compound	symmetry	system	method	remark	result	expt.
FeB-type TiSi	Pnma	-	G0W0@r²SCAN	-	inelastic lifetime τ of 2 eV electrons in the G0W0 approximation 6.07 fs; inelastic mean free path of electrons at 2 eV from one-shot GW 1.1 nm; inelastic mean free path of electrons at 5 eV from one-shot GW 0.5 nm; τh at 2 eV (G₀W₀) 7.6 fs; hot-hole inelastic mean free path λh at 2 eV from one-shot GW 2.1 nm	-
RuMgLaBaO6(110) slab	I-4, no. 82	-	DFT-r2SCAN	may be polar	surface energy 1.30 J m⁻²	-
CoFe4Nd(21-31) slab	P-6m2, no. 187	-	DFT-r2SCAN	-	surface energy 1.94 J m⁻²	-
NiTeO4	I41md	-	r²SCAN+U	-	volume 10.9 A^3/atom	-
ZrTiO4	P21212	-	DFT-r2SCAN	-	heat of formation -3.48 eV/atom	ZrTiO4 (alloy, Pbcn): formation enthalpy -2024 kJ/mol, or -3.497 eV/atom (298 K, oxide-melt solution calorimetry)
Cu2GaBS4	I-4	temperature: 600, bands: hse06, carriers: holes, doping: 19	r²SCAN's bands fitted to HSE06's (with spin-orbit coupling)	-	Eg used (HSE06+SOC) 3.05 eV	-
Mo2Zn3O9	P2_1/m, no. 11	temperature: 300	Boltzmann equation in PBEsol	-	phonon ⟨Γ/ω⟩ at 300 K (PBEsol, BTE) 10.70 %	-
HfCaN2	R-3m, no. 166	-	Meep, on r²SCAN with the gap of HSE06	-	zone efficiency of a planar lens at 365 nm 13.4 %	-
Cu(NH3)2(C2N3)2	P2_1/c, no. 14	-	r²SCAN+rVV10	the magnetic order is undecided	magnetization M 0.05 μ_B/atom	-
RbSnTe2	I4/mcm	-	r²SCAN+rVV10	-	volume 36.1 A^3/atom	-
clinopyroxene magnesium metagermanate	-	-	DD-r²SCANH with spin-orbit coupling	-	calculated band gap 6.40 eV	MgGeO3 (Pbca): optical gap 5.68 eV (polycrystal, 295 K, diffuse reflectance)
TiCu2Ag2S4	I-42m, no. 121	-	r²SCAN+rVV10	-	bulk modulus B 69 GPa	-
Ti3Ni4P4	Immm	-	DFT-r2SCAN	-	magnetization M 0.00 μ_B/atom	-
Al3HoCl12	P3_112, no. 151	-	DFT-HSE06	4f levels left out	calculated band gap 5.76 eV	-
Sr4Cu2O7	P21/c	-	AMSET without the carriers' screening of phonons (r²SCAN's bands fitted to HSE06's, with spin-orbit coupling)	-	electron mobility at 900 K (AMSET) 0.0 cm² V⁻¹ s⁻¹; maximum n-type power factor at 900 K (AMSET) 0.6 μW/(cm K²); S (AMSET, ne = 10¹⁹ cm⁻³, T = 900 K) -552 uV/K; peak dimensionless figure of merit for electron carriers at 900 K with an assumed phonon thermal conductivity κph 0.05; electron drift mobility along the second-best axis at T = 900 K from AMSET 0.0 cm² V⁻¹ s⁻¹; electron POP scattering rate at 900 K (undoped crystal) 860.9 per ps	-
SnHgLi2Te4	I-42m, no. 121	-	r²SCAN+rVV10	-	phononic thermal conductivity κph parallel to the crystallographic a axis at 300 K from the BTE at the r2SCAN level 1.63 W/(m K); κL along b at 300 K (r2SCAN, phonon BTE) 1.63 W/(m K); phonon thermal conductivity along the c axis at 300 K from r2SCAN Boltzmann transport calculations 0.98 W/(m K); cutoff MFP giving half of the total lattice thermal conductivity at 300 K by the BTE with the r2SCAN meta-GGA 36.6 nm; mean κ_lat at 300 K with no phonon–isotope scattering (r2SCAN phonon BTE) 1.43 W/(m K); four-phonon scattering fraction for heat-carrying modes at 300 K from the Boltzmann transport equation with r2SCAN 28.8 %	-
Sn4NaS8	F-43m, no. 216	-	r²SCAN+rVV10	-	shear modulus G 13 GPa; Young's modulus of elasticity 36 GPa	-
Bi2O6S	C2/c, no. 15	-	DFT-r2SCAN	-	volume 13.1 A^3/atom	-
cadmium silicon diphosphide	I-42d, no. 122	-	DFT-HSE06	-	calculated smallest direct gap 2.02 eV; calculated SOC-corrected band gap 2.02 eV; calculated density 3.96 g/cm^3; energy above the convex hull of competing phases -102 meV/atom	smallest direct gap 2.71 eV (chalcopyrite, 90 K, thermoreflectance), band gap 2.2 eV, density 4 g/cm³ (chalcopyrite)
Ti2MnMgO6	R3, no. 146	-	DFT-r2SCAN	-	volume 10.5 A^3/atom	-
InKTe2	I4/mcm, no. 140	-	r²SCAN+rVV10	-	bulk modulus B 22 GPa	-
AlGaN2	P3m1, no. 156	-	DFT-r2SCAN	-	e-ph coupling parameter for 0.1 doped holes per atom using the r²SCAN functional 0.23; Allen–Dynes log-average phonon frequency (0.1 holes/atom, r2SCAN) 35.3 meV; superconducting Tc from an anisotropic r2SCAN calculation at a hole concentration of 0.1 per atom 0.0 K; r2SCAN-calculated critical temperature for superconductivity at a hole doping level of 0.1 per atom 0.0 K	-
Cu2MoSe4	I-42m	-	r²SCAN+rVV10	-	magnetization M 0.00 μ_B/atom	-
Fe7Ni2	P-3m1	(01-11) surface	DFT-r2SCAN	-	surface energy 2.51 J m⁻²	-